DFT results

When vacancy-ordered double perovskite K2PtBr6 (+3% (001) biaxial strain) is calculated with DFT-LDA (remark: doubtful), the one-third of the trace of the high-frequency dielectric tensor is 4.935 and the orientationally averaged refractive index in the long-wavelength limit is 2.221.
We ran DFT (PBEsol) on wurtzite ZnO (space group P63mc) (remark: doubtful) and found that its one-third of the trace of the high-frequency dielectric tensor is 5.575. In experiments on it, the electronic permittivity is 3.72 (2H).
When cubic CdS (space group F-43m) (6 GPa) is calculated with DFT (PBEsol) (remark: doubtful), the one-third of the trace of the high-frequency dielectric tensor is 6.320 and the orientationally averaged refractive index in the long-wavelength limit is 2.514. Measurements on CdS (hawleyite, F-43m) at ambient pressure find a refractive index of 2.5 (at 589 nm). Measurements on CdS (zincblende, F-43m) at ambient pressure find an electronic permittivity of 5.27.
When vacancy-ordered double perovskite Rb2SnBr6 (space group Fm-3m) (-1.5% biaxial strain in the (110) plane) is calculated with DFT (PBEsol) (remark: doubtful), the one-third of the trace of the high-frequency dielectric tensor is 3.729 and the orientationally averaged refractive index in the long-wavelength limit is 1.931.
We ran DFT (PBEsol) on B3 AlSb and found that its one-third of the trace of the high-frequency dielectric tensor is 12.01. Experiment gives it an electronic permittivity of 10.24 (cubic).
When zinc-blende GaN (space group F-43m) is calculated with PBE+D3(BJ)-ATM, the one-third of the trace of the high-frequency dielectric tensor is 6.022. In the lab, it shows an electronic permittivity of 5.35 (zinc blende, single crystal, 300 K).
When Ga3P2As (space group P3m1) is calculated with DFT (PBEsol) (remark: doubtful), the one-third of the trace of the high-frequency dielectric tensor is 11.65.
When 4H-SiC (3 GPa) is calculated with AM05, the one-third of the trace of the high-frequency dielectric tensor is 7.156. Experimentally, SiC (4-layer polytype, P63mc) at ambient pressure has an electronic permittivity of 6.78 (along c, fit to measured refractive indices).
When wurtzite ZnTe (space group P63mc) is calculated with DFT (PBEsol) (remark: doubtful), the one-third of the trace of the high-frequency dielectric tensor is 8.817. When ZnTe (F-43m) is measured, the electronic permittivity is 7.4.
We ran DFT (PBE) on CaPbTe2 (space group P4/mmm) (+2.4% biaxial strain in the (001) plane) (remark: doubtful) and found that its one-third of the trace of the high-frequency dielectric tensor is 14.93.
We ran PBE+D3(BJ) on vacancy-ordered double perovskite Rb2SnCl6 (space group Fm-3m) and found that its one-third of the trace of the high-frequency dielectric tensor is 2.932, its orientationally averaged refractive index in the long-wavelength limit is 1.712 and its optical birefringence (extraordinary minus ordinary) is 0.000. In experiments on it, the refractive index is 1.665 (powder, at 589 nm, grain immersion in white light).
When WN2 (space group Fd-3m) is calculated with DFT (PBE) (remark: doubtful), the one-third of the trace of the high-frequency dielectric tensor is 12.08 and the orientationally averaged refractive index in the long-wavelength limit is 3.476.
When CdF2 (space group P6222) is calculated with DFT-LDA, the one-third of the trace of the high-frequency dielectric tensor is 1.792, the orientationally averaged refractive index in the long-wavelength limit is 1.339 and the optical birefringence (extraordinary minus ordinary) is 0.009. As measured, CdF2 (Fm-3m) has a refractive index of 1.56 (at 589 nm, 298 K). As measured, CdF2 (fluorite, Fm-3m) has an electronic permittivity of 2.4.
When SnS2 (space group Fd-3m) (+1% (001) biaxial strain) is calculated with DFT (PBE) (remark: doubtful), the one-third of the trace of the high-frequency dielectric tensor is 6.985. Measurements on unstrained SnS2 (P-3m1) find an electronic permittivity of 7.6 (in the basal plane).
When spinel CdIn2O4 (space group Fd-3m) is calculated with DFT (PBEsol) (remark: doubtful), the one-third of the trace of the high-frequency dielectric tensor is 5.073 and the orientationally averaged refractive index in the long-wavelength limit is 2.252.
We ran DFT (PBE) on layered hexagonal AlN (initial structure: P63/mmc) and found that its one-third of the trace of the high-frequency dielectric tensor is 4.665, its orientationally averaged refractive index in the long-wavelength limit is 2.160 and its optical birefringence (extraordinary minus ordinary) is 0.113. As measured, AlN (P63mc) has an electronic permittivity of 4.6 and a refractive index of 2.1.